Computed values

Formula	Symmetry	Case	Theory	Remark	Result	experiment
orthorhombic Pd₂AlCu intermetallic	Pmma	4/4 SL	HSE06	-	computed band gap 0.0 eV	-
Sn3Pb3S2Te4	Pm	-	BEEF-vdW	-	mean atomic volume 33 Å^3/atom	-
orthorhombic Mg₂SeS	Pmc2₁	1/1 SL	PBEsol	-	mean atomic volume 24 Å^3/atom	-
orthorhombic SnPb₃Se₂S₂	Pmm2	2/2 SL	r2SCAN	-	average distance between Se and its 6 nearest neighbours 3.051 Å	-
MoSi2-type AlAu₂	-	-	PBEsol+D3(BJ)	-	computed band gap 0.0 eV	AlAu2 (phase not stated): band gap 0 eV (metallic, no gap)
rutile WO₂	-	-	LDA	doubtful: it includes the strain energy of another functional's geometry	formation enthalpy -2.3 eV per atom	WO2 (monoclinic, P21/c): formation enthalpy -589.5 kJ/mol (298 K)
triclinic SnAg₂AsS₄	P1	-	HSE06	-	electronic DOS in a window of about ±0.4 eV centered on the Fermi energy 0.304 states/eV per atom	-
nickel telluride (NiTe)	-	2D slab	rVV10	-	electronic DOS in a window of about ±0.2 eV centered on the Fermi energy 0.977 states/eV per atom	-
Y2SnGe	Amm2	1 + 1 superlattice	r²SCAN-L	-	electronic DOS in a window of about ±0.4 eV centered on the Fermi energy 0.525 states/eV per atom	-
tetragonal yttrium scandium nitride (YScN₂)	P4/mmm	1/1 SL	evGW@r²SCAN	-	computed band gap 0.9 eV	-
tetragonal tungsten boride (W₂B)	I4/mcm	-	r²SCAN+SOC	-	mean atomic volume 12 Å^3/atom	volume 12.26 Å³/atom (diffraction)
FeNiZn4Ag2	P4/mmm	-	r2SCAN	-	electronic DOS in a window of about ±0.4 eV centered on the Fermi energy 0.430 states/eV per atom; degree of spin polarisation around EF -20.71 %; highest spin moment of any atom 2.659 Bohr magnetons	-
monoclinic niobium phosphide (NbP₂)	C2/m	-	PET-MAD-S 1.6 (machine-learned potential)	-	formation enthalpy -0.8 eV per atom	-
tetragonal TiCdMg₂ intermetallic	P4/mmm	-	HSE06	-	electronic DOS in a window of about ±0.4 eV centered on the Fermi energy 0.621 states/eV per atom; ω_max(Γ) of the simulation cell 294.2 cm-1	-
tetragonal Al₃Zr	-	-	WC	doubtful: it includes the strain energy of another functional's geometry	formation enthalpy -0.5 eV per atom	formation enthalpy -206.4 kJ/mol (D023 tetragonal (tI16), 298 K, solution calorimetry in liquid Al)
orthorhombic Sn₆TeSe	Pmmm	1/1 SL	SevenNet-0 (machine-learned potential)	-	mean atomic volume 30 Å^3/atom	-
O1-TiLiS₂	-	-	PBEsol	-	formation enthalpy -1.5 eV per atom	-
Ta2NiIrP2	Pmn21	2 + 2 superlattice	r2SCAN	-	formation enthalpy -0.7 eV per atom	-
trigonal Rb₆TeSe₅	P31m	-	HSE06	-	computed band gap 1.7 eV	-
tetragonal Fe₂Pd₄CuAg intermetallic	P4/mmm	1/1 SL	PBEsol	-	formation enthalpy -0.1 eV per atom	-
tetragonal MnPd₄Cu₃ intermetallic	P4/mmm	-	PBEsol	-	electronic DOS in a window of about ±0.4 eV centered on the Fermi energy 0.514 states/eV per atom; degree of spin polarisation around EF 12.96 %; highest spin moment of any atom 3.821 Bohr magnetons; MAE per atom (> 0 for easy axis) -0.026 meV/atom; magnetocrystalline anisotropy energy density (positive for an easy axis) -0.310 MJ/m³; mL (most magnetic element) 0.016 Bohr magnetons	-
monoclinic Ag₄Si₂TeSSe₄	Cm	1/1 SL	r2SCAN	doubtful	mh* (harmonic average over directions) 0.883 m_e	-
monoclinic Sn₄AgCuZrHf	Pm	2/2 SL	MVS	-	electronic DOS in a window of about ±0.4 eV centered on the Fermi energy 0.400 states/eV per atom	-
Co2Cu2NiAg	Amm2	1 + 1 superlattice	PBEsol	-	net magnetic moment μ 0.6 μB per atom	-
tetragonal Cu₆InSn intermetallic	P4/mmm	1/1 SL	PBEsol	-	electronic DOS in a window of about ±0.4 eV centered on the Fermi energy 0.279 states/eV per atom	-
tetragonal U₂AsPS₂	P4/nmm	1/1 SL	PBEsol	-	mean atomic volume 18 Å^3/atom	-
tetragonal SmOBr	P4/nmm	-	LDA (VWN)	-	computed band gap 0.0 eV	-
monoclinic CrTiLiNaSe₄	P2	2/2 SL	r2SCAN	doubtful	electronic DOS in a window of about ±0.4 eV centered on the Fermi energy 0.281 states/eV per atom	-
trigonal scandium indium telluride (ScInTe₂)	P3̄m1	3/3 SL	PET-OMat-S (machine-learned potential)	-	formation enthalpy -0.8 eV per atom	-
monoclinic Ti₂ZrHfSe₂Te₆	Pm	1/1 SL	HSE06+D3(BJ)	-	electronic DOS in a window of about ±0.4 eV centered on the Fermi energy 0.224 states/eV per atom	-
tetragonal vanadium ruthenium zinc silicide (V₂Ru₄ZnSi)	P4/nmm	2/2 SL	r2SCAN	-	theoretical density 9.533 g cm⁻³; average nearest-neighbor distance 2.529 Å; unit-cell edge length a 4.186 Å; unit-cell parameter c 11.92 Å; average distance between Si and its 8 nearest neighbours 2.547 Å; average distance between Zn and its 8 nearest neighbours 2.592 Å	-
A15 Mo3Ga	Pm-3n	-	HSE06	-	mean atomic volume 15 Å^3/atom	volume 15.06 Å³/atom (30 K, diffraction)